Computed values

HfTa [Pm-3m, no. 221] | DFT-PBE | density: 14.87 g/cm³ | energy above competing phases: 200 meV/atom | cohesive energy: 7.07 eV/atom | states at Fermi level: 2.06 per eV per atom
Cl|Si3|CN at −2% strain with 6×10¹² electrons per cm² | DFT-r2SCAN | Stark shift of the gap: 0 meV
LaAuSb [P63/mmc] | r2SCAN+rVV10 | density: 9.51 g/cm³ | energy above competing phases: -3 meV/atom | cohesive energy: 4.72 eV/atom | states at Fermi level: 0.04 per eV per atom
CdSn₂Cl₆ [R-3m, no. 166] | r2SCAN+rVV10 | formation energy: -1.20 eV per atom
BaPd₂P₂ [P4/mmm, no. 123] | DFT-r2SCAN | volume: 20.9 Å³ per atom
ScGaO₂(OH)₂ [Pm, no. 6] | DFT-r2SCAN | binding energy of a hydrogen-like donor: 72.52 meV | orbital radius of a hydrogen-like donor: 7.6 Å | static permittivity that screens a point charge: 13.0
Na₇O₂Cl₃ [I4/mmm, no. 139] | DFT-HSE06 | calculated least direct gap: 2.72 eV
CsBi₂F₇ [Immm, no. 71] | DFT-r2SCAN | volume: 19.6 Å³ per atom
CsLaSe₂ [R-3m, no. 166] | the study of doping limits (r2SCAN+rVV10, against HSE06's band edges) | p-type doping limit above the valence-band top: 0.13 eV | n-type doping limit below the conduction-band bottom: -0.59 eV
ThCo [Cmcm] | r2SCAN+rVV10 | density: 12.02 g/cm³ | energy above competing phases: -57 meV/atom | cohesive energy: 5.88 eV/atom | states at Fermi level: 0.63 per eV per atom
CoSn-type RhPb | DFT-PBE | formation energy: -0.07 eV per atom [expt.: formation enthalpy = -33 kJ/mol (high-temperature direct synthesis calorimetry)]
BN: monolayer hexagonal BN with 1 C and 1 O added, and 3 B removed, structure 478b2c | DFT-r2SCAN | energy from the start: -10.19 eV
M'-LuTaO₄ | DFT-r2SCAN | net magnetic moment: 0.00 μB per atom
(10-14)-oriented ordered W₀.₅Mo₀.₅B₃ surface [R3m, no. 160] | DFT-r2SCAN | surface energy: 3.30 J/m²
NaCu₂Si [P6₃/mmc, no. 194] | DFT-r2SCAN | net magnetic moment: 0.00 μB per atom
K2BaSnTe4 [I-42m] | r2SCAN+rVV10 | net magnetic moment: 0.00 μB per atom